First-principles data

[HSE06] Fe3Ta in Fm-3m, cubic: calculated Eg = 0.0 eV
[HSE06+D3(BJ)] C20H17N3O3 in P1, triclinic, at 1.5 GPa: calculated Eg = 4.0 eV
[HSE12s] Cu2AuAl in P4/mmm, on the lattice of Pd2AuAl: calculated Eg = 0.0 eV
[r2SCANh] AlAsIn2P2 in P3m1, trigonal, -0.8% biaxial strain in the (0001) plane: calculated Eg = 1.6 eV
[HSE06] At2Pb in R-3m, rhombohedral: calculated Eg = 2.1 eV
[HSEsol] Bi2Ga2Te5 in P-3m1, trigonal: calculated Eg = 0.0 eV
[mBEEF] Mg2N3P in Cmc21, orthorhombic, +2.4% biaxial strain in the (100) plane: calculated Eg = 4.3 eV; vs experimental value: unstrained Mg2N3P (Cmc21): band gap 5.3 eV (powder, N K-edge X-ray emission and absorption spectroscopy)
[HSE06] AgCrI6Rb2 in P-3m1, trigonal, spins alternating (10-10) planes: calculated Eg = 1.7 eV